First-principles data

cubic Au-Ag-Zn compound Au2AgZn (No. 225), at 16 GPa
functional: optB88-vdW
electronic DOS in a window of about ±0.2 eV centered on the Fermi energy: 0.259 states/eV per atom
⟨vF⟩: 14.05 10⁵ m/s

rhombohedral InGa3AsSb3 (No. 160), (0001) plane strained biaxially by -4.5%
functional: PBEsol
lowest Γ-point phonon frequency excluding acoustic modes (imaginary reported as negative): 26.79 cm^-1

cubic lithium tantalum telluride (Li3TaTe4) (No. 215)
functional: HSE06
cell volume per atom: 36.7 Å^3/atom

rhombohedral GaAl5N5As (No. 146)
functional: r2SCAN
harmonic average of the effective mass of holes over crystal directions: 0.758 m_e
Voigt–Reuss–Hill shear modulus: 97.52 GPa
Hill Young's modulus EH: 244.9 GPa
C11: 316.6 GPa
C12: 116.6 GPa

tetragonal Ca-Rh-Tl-Sn compound CaRh2TlSn (No. 107), at 5 GPa
functional: r2SCAN+rVV10+SOC
cell volume per atom: 20.6 Å^3/atom

YCr2Ga2C (P4/mmm)
functional: PET-OMat-S (machine-learned potential)
Voigt–Reuss–Hill shear modulus: 89.62 GPa
Hill Young's modulus EH: 219.8 GPa
C11: 309.0 GPa
C12: 60.93 GPa
C13: 69.08 GPa
C33: 206.4 GPa

K2Ga2S3Te (P3m1), at 1 GPa
functional: MGGAC
electronic DOS in a window of about ±0.2 eV centered on the Fermi energy: 0.549 states/eV per atom

cubic Sr3PBr3 (No. 221)
functional: LDA
cell volume per atom: 31.2 Å^3/atom

rhombohedral magnesium metagermanate (MgGeO3) (No. 155)
functional: r2SCAN
ρ_calc: 5.013 g cm⁻³
nearest-neighbor distance averaged over all atoms: 1.927 Å
a-axis length: 4.991 Å
unit cell dimension c: 13.35 Å
mean distance between the germanium site and the 6 closest atoms: 1.921 Å
measured: MgGeO3 (ilmenite, R-3): density 4.97 g/cm³

D022 vanadium trialuminide (No. 139), under uniaxial strain of +0.8% in the [100] direction
functional: TM
cell volume per atom: 14.4 Å^3/atom

hexagonal NdHI2 (No. 194), keeping the LaHI2 lattice
functional: rVV10
magnetization M: 0.75 μB per atom

orthorhombic Ti-Cr-Ru-Ir compound TiCrRu5Ir (No. 38), at 16 GPa
functional: PBEsol
remark: without LO-TO splitting
ω_max(Γ): 278 cm^-1

orthorhombic cobalt gallium germanide (Co3Ga2Ge) (No. 65)
functional: MACE-MPA-0 (machine-learned potential)
bulk modulus B0: 181 GPa

tetragonal Zr-Nb-Re compound ZrNbRe2 (No. 123), under +1.12% shear between [100] and [001]
functional: PBEsol
lowest Γ-point phonon frequency excluding acoustic modes (imaginary reported as negative): 126.3 cm^-1

rhombohedral magnesium cadmium sulfide (MgCdS2) (No. 160), (0001) plane strained biaxially by +0.75%
functional: HSE06
theoretical smallest direct gap: 2.958 eV

rhombohedral Ge2As2S2Te3 (No. 160)
functional: r2SCAN+rVV10
ρ_calc: 5.473 g cm⁻³
nearest-neighbor distance averaged over all atoms: 2.683 Å
a-axis length: 3.919 Å
unit cell dimension c: 50.77 Å
mean distance between the As site and its first-shell neighbors: 2.768 Å

orthorhombic Ta-Nb-Co-Mo compound TaNb2Co2Mo (No. 65), keeping the TaNb2W2Mo lattice
functional: PBEsol+SOC
electronic DOS in a window of about ±0.2 eV centered on the Fermi energy: 1.150 states/eV per atom
maximum site-projected spin moment: 1.313 Bohr magnetons
maximum absolute site-resolved orbital moment m_orb: 0.124 Bohr magnetons

PtSb2 (Fm-3m)
functional: SCAN
electronic DOS in a window of about ±0.2 eV centered on the Fermi energy: 0.306 states/eV per atom

FeB-type HfSi (Pnma)
functional: PET-OMat-S (machine-learned potential)
cell volume per atom: 17.2 Å^3/atom
measured: volume 16.97 Å³/atom (diffraction)

hexagonal hafnium zirconium oxide (Hf5ZrO6) (No. 174), under +1.5% shear between [1-100] and [0001]
functional: r2SCAN
remark: without LO-TO splitting
ω_max(Γ): 552 cm^-1

NaCl-type cadmium sulfide, under uniaxial strain of +1% in the [111] direction, other dimensions fixed
functional: PBEsol+D3
strain energy per atom: 0.782 meV per atom
uniaxial stress σ (positive in tension): 1.282 GPa

tetragonal beryllium magnesium selenide (BeMgSe2) (No. 115)
functional: PBEsol
bulk modulus B0: 61 GPa

rhombohedral niobium tungsten titanium carbide (NbWTi2C4) (No. 160)
functional: HSE06
cell volume per atom: 10.3 Å^3/atom

orthorhombic La4Cu2LiZnSi4 (No. 44)
functional: LDA
remark: doubtful: it includes the strain energy of another functional's geometry
E_mix (ref. La2CuZnSi2 and La2CuLiSi2, both P-6m2): 0.974 meV per atom

InBi (F-43m)
functional: PBEsol
cell volume per atom: 38.0 Å^3/atom
measured: InBi (P4/nmm): volume 29.88 Å³/atom (diffraction)

HfV2C (Cmmm)
functional: PBEsol
bulk modulus B0: 182 GPa

tetragonal Cs2K2Mg4Sb3As (No. 107)
functional: PET-OMat-S+D3(BJ) (machine-learned potential)
bulk modulus B0: 22 GPa

orthorhombic Ca-Ag compound Ca2Ag3 (No. 71), keeping the Ca2Pd3 lattice
functional: r2SCAN
room-temperature resistivity: 16.4 μΩ cm

tetragonal Cd4AsPAt2 (No. 82)
functional: r2SCAN-L
harmonic average of the effective mass of holes over crystal directions: 0.193 m_e
E_mix (ref. Cd2PAt and Cd2AsAt, both I-42d): 0.557 meV per atom

rhombohedral Ti-Pt-Al compound Ti2PtAl3 (No. 166)
functional: PBEsol
remark: without LO-TO splitting
ω_max(Γ): 543 cm^-1

tetragonal YRhPO (No. 129)
functional: SevenNet-l3i5 (machine-learned potential)
cell volume per atom: 16.4 Å^3/atom

monoclinic Zr2PSeS (No. 10)
functional: optPBE-vdW
electronic DOS in a window of about ±0.4 eV centered on the Fermi energy: 0.334 states/eV per atom
Voigt–Reuss–Hill shear modulus: 25.66 GPa
Hill Young's modulus EH: 64.07 GPa
highest zone-center phonon frequency of the computed cell: 369.6 cm^-1
E_mix (ref. Zr2PS2 and Zr2PSe2, both R-3m): 0.155 meV per atom
ν_VRH: 0.248